DFT results

1. YRuZn2 (space group I4/mmm), neutral Ru vacancy, 32-atom cell: DFT-r2SCAN mean density of states in a window of roughly ±0.4 eV centred on E<sub>F</sub> 0.390 states/eV per atom
2. Ti3SnN (space group Cmcm), neutral Sn vacancy, 30-atom cell: WC mean density of states in a window of roughly ±0.4 eV centred on E<sub>F</sub> 0.721 states/eV per atom
3. Ba3Zr2TaO9 (space group P-3m1), neutral Zr-on-Ba antisite (site 2 of 2), 30-atom cell: DFT-HSE06 mean density of states in a window of roughly ±0.4 eV centred on E<sub>F</sub> 0.228 states/eV per atom
4. orthorhombic CaCo<sub>2</sub>As<sub>2</sub> (space group Cmme, no. 67), Na substitutional on Ca, 1 in 6: DFT-r2SCAN mean density of states in a window of roughly ±0.4 eV centred on E<sub>F</sub> 0.641 states/eV per atom, spin polarization near the Fermi level -7.37 %, net spin magnetic moment per cell 4.837 μB, maximum site-projected spin moment 1.004 μB
5. orthorhombic Mg<sub>14</sub>NiSn (space group Amm2, no. 38): TPSS mean density of states in a window of roughly ±0.4 eV centred on E<sub>F</sub> 0.403 states/eV per atom
6. tetragonal Pd<sub>2</sub>Ge (space group I4/mmm, no. 139), Zn substitutional on Ge, 1 in 8: DFT-HSE06 mean density of states in a window of roughly ±0.4 eV centred on E<sub>F</sub> 0.345 states/eV per atom
7. rhombohedral In<sub>5</sub>Al<sub>2</sub>N<sub>3</sub>As<sub>4</sub> (space group R3m, no. 160), Mg substitutional on In (site 5 of 5), 1 in 15: DFT-PBEsol mean density of states in a window of roughly ±0.4 eV centred on E<sub>F</sub> 0.100 states/eV per atom
8. cubic AgInBi (space group F-43m, no. 216), neutral Bi vacancy, 24-atom cell: MS-B86bl mean density of states in a window of roughly ±0.4 eV centred on E<sub>F</sub> 0.463 states/eV per atom
9. tetragonal HfRuGa<sub>5</sub> (space group P4/mmm, no. 123): OFR2 mean density of states in a window of roughly ±0.4 eV centred on E<sub>F</sub> 0.357 states/eV per atom
10. Pd3CuGa2 (space group P4/mmm), Au substituting for Cu, 1 in 4: vdW-DF2 mean density of states in a window of roughly ±0.4 eV centred on E<sub>F</sub> 0.370 states/eV per atom
11. URhSn (space group P-62m): HISS mean density of states in a window of roughly ±0.4 eV centred on E<sub>F</sub> 0.244 states/eV per atom, spin polarization near the Fermi level 26.32 %, maximum site-projected spin moment 1.989 μB; vs measured: ordered moment = 2.1 μB (for U, neutron scattering)
12. Co2FeAl (space group Fm-3m): LDA (VWN) mean density of states in a window of roughly ±0.4 eV centred on E<sub>F</sub> 0.599 states/eV per atom, spin polarization near the Fermi level -25.01 %, maximum site-projected spin moment 2.671 μB; vs measured: CoFe0.5Al0.5 (Pm-3m): ordered moment = 2.68 μB (film, 10 nm, for Fe, 300 K, XMCD sum rules)
13. orthorhombic ordered LaAs<sub>0.8</sub>Sb<sub>0.2</sub> (space group Immm, no. 71): DFT-r2SCAN mean density of states in a window of roughly ±0.4 eV centred on E<sub>F</sub> 0.105 states/eV per atom
14. cubic HfFe<sub>4</sub>Pd (space group F-43m, no. 216), neutral Fe vacancy, 24-atom cell: DFT-HSE06 mean density of states in a window of roughly ±0.4 eV centred on E<sub>F</sub> 0.488 states/eV per atom, spin polarization near the Fermi level -28.56 %, net spin magnetic moment per cell 39.42 μB, maximum site-projected spin moment 3.079 μB
15. xifengite (Fe<sub>5</sub>Si<sub>3</sub>): DFT-r2SCAN mean density of states in a window of roughly ±0.4 eV centred on E<sub>F</sub> 0.683 states/eV per atom, spin polarization near the Fermi level -57.22 %, maximum site-projected spin moment 2.154 μB; vs measured: ordered moment = 1.05 μB (Mn5Si3 type, for Fe, one of two inequivalent Fe sites)
16. orthorhombic ZrMo<sub>3</sub>S<sub>8</sub> (space group Imm2, no. 44), P substitutional on S (site 2 of 4), 1 in 16: DFT (LDA) mean density of states in a window of roughly ±0.4 eV centred on E<sub>F</sub> 0.373 states/eV per atom